Calculated properties

Task: estimate the HSE12 result for rhombohedral MgSe (space group R3m) (+0.8% strain applied along the [1-100] axis).
Answer: calculated min. direct gap 3.932 eV
When unstrained MgSe (zincblende, F-43m) is measured, the band gap is 4.0 eV.

Q: What does HSE06 give for rhombohedral NaLuSe2 (space group R-3m)?
A: The calculated min. direct gap is 3.944 eV.

Q: What does M06-HF give for In2AlN3 (space group I-4m2) (+0.75% biaxial strain in the (001) plane)?
A: The calculated min. direct gap is 7.784 eV.

Task: estimate the LDA result for tetragonal Sc2GaAlN4 (space group P4/mmm).
Answer: calculated min. direct gap 0.683 eV

Q: What does PBEsol give for trigonal PNS (space group P32)?
A: The calculated min. direct gap is 2.577 eV.

Q: What does HSE06 give for trigonal ScGa4AlAs6 (space group P3m1) (same cell size and shape as ScGa4AlP6)?
A: The calculated min. direct gap is 2.178 eV.

Q: What does HSEsol give for cubic SrLu2O4 (space group Fd-3m)?
A: The calculated min. direct gap is 5.064 eV.

Q: What does N12-SX give for trigonal Cd3Zn3S4Se2 (space group P3m1)?
A: The calculated min. direct gap is 2.321 eV.

Q: What does TPSSh give for monoclinic Lu4InGaN6 (space group P2/m)?
A: The calculated min. direct gap is 1.754 eV.

Task: estimate the HSE06 result for Ag2WSe4 (space group I-42m).
Answer: calculated min. direct gap 2.012 eV and hole effective mass m_h* harmonically averaged over directions 0.661 m0

Q: What does HSE06 give for orthorhombic ordered Cd0.25Zn0.75S (space group Amm2) (+1.6% biaxial strain in (001), no Poisson relaxation)?
A: The calculated min. direct gap is 2.733 eV.
In the lab, Cd0.25Zn0.75S (alloy, P63mc) shows a band gap of 3.2 eV (film, optical absorption).

Q: What does DD-r2SCANH give for tetragonal TiGeO4 (space group I41/a)?
A: The calculated min. direct gap is 4.729 eV.

Q: What does PBEsol give for wolframite-type InVO4 (space group P2/c) (ε_biax = -1.5% in the (001) plane)?
A: The calculated min. direct gap is 1.657 eV.

Q: What does PBEsol give for rhombohedral Cs2K2ZnP2 (space group R-3m)?
A: The calculated min. direct gap is 1.274 eV.

Q: What does HSE06 give for La2Hf2O7 (space group C2/m)?
A: The calculated min. direct gap is 5.825 eV.

Q: What does PBEsol give for monoclinic Sr3NF3 (space group P21/m)?
A: The calculated min. direct gap is 1.704 eV.

Q: What does r2SCAN0 give for orthorhombic Pb2ZnO3 (space group Immm)?
A: The calculated min. direct gap is 2.510 eV.

Q: What does HSE06 give for trigonal SrBeSbH (space group P3m1) (+3% strain applied along the [0001] axis)?
A: The calculated min. direct gap is 2.772 eV, the E_strain is 3.838 meV atom⁻¹ and the σ (uniaxial, tension positive) is 2.167 GPa.

Q: What does HISS+SOC give for RbKAlF5 (space group Pmmm)?
A: The calculated min. direct gap is 9.623 eV.

Task: estimate the HSE12s result for orthorhombic InGaPSb (space group Pmm2).
Answer: calculated min. direct gap 0.600 eV

Task: estimate the HSE06 result for tetragonal CdGa2GeAs4 (space group I-42m).
Answer: calculated min. direct gap 0.790 eV and hole effective mass m_h* harmonically averaged over directions 0.127 m0

Q: What does M08-HX give for CuCNS (space group P63mc)?
A: The calculated min. direct gap is 5.705 eV.
As measured, CuCNS (rhombohedral beta-CuCNS, R3m) has a smallest direct gap of 3.84 eV (film, UV-vis absorption).

Task: estimate the TPSSh result for rhombohedral Ag3AuSe2 (space group R32).
Answer: calculated min. direct gap 1.916 eV
Measurements on Ag3AuSe2 (I4132) find a band gap of 0.9 eV (powder, diffuse reflectance).

Task: estimate the HISS result for tetragonal MgCu2GeTe4 (space group I-42m) (external pressure of 2 GPa).
Answer: calculated min. direct gap 1.513 eV